Calculated properties

Compound  Symmetry  System  Functional  Remark  Result  observed
MgZnO2  R3m  +2% biaxial strain in the (0001) plane  DFT (PBE)  -  calculated band gap 1.57 eV  MgZnO2 (alloy, P63mc): band gap = 4.5 eV (film)
rhombohedral tin cadmium selenide SnCdSe$_{2}$  R3m  -  HSE06 hybrid DFT  -  calculated band gap 1.17 eV  -
antifluorite lithium telluride  -  under an applied pressure of 1.5 GPa  DFT (PBEsol)  -  hole mass (harmonic mean over directions) 0.434 m_e  -
rhombohedral ruthenium cobalt silicide RuCoSi$_{4}$  R$\bar{3}$m  -  DFT (PBE)  -  density of states within about 0.2 eV of the Fermi level 0.358 states/eV per atom  -
orthorhombic SnGe$_{2}$SiO$_{8}$  Imm2  under an applied pressure of 12 GPa  DFT (PBEsol)  -  calculated band gap 2.37 eV  -
tetragonal MnFeCo intermetallic  I4mm  -  LAK  -  calculated band gap 0.00 eV  -
ScGa3Al2As6  P3m1  -  DFT (PBEsol)  without LO-TO splitting  top optical phonon 366 cm-1  -
trigonal SrAs$_{2}$O$_{6}$  P$\bar{3}$1m  under an applied pressure of 2 GPa  PBE0@PBE  -  calculated band gap 6.48 eV  -
orthorhombic W$_{2}$CrS$_{6}$O$_{3}$  Cmmm  -  DFT (PBE)  -  volume 23.9 Å³/atom  -
Ga$_{3}$TeS$_{2}$  -  atomically thin sheet, uniaxially strained in-plane by +0.75%, normal to a shortest lattice vector  HSE06@PBE  -  ionization energy 6.06 eV  -
orthorhombic silicon diselenide  Ibam  -2.4% [001] uniaxial strain  PET-OMAD-S+D3(BJ) (machine-learned potential)  -  energy relative to the unstrained cell 4.021 meV/atom; uniaxial stress, positive in tension -2.063 GPa  -
orthorhombic Pb$_{3}$F$_{5}$I  Cmc2$_{1}$  under an applied pressure of 3 GPa  DFT (PBEsol)  -  longest distance from Pb to its first shell of neighbours 2.963 Å; change in volume -6.250 %  -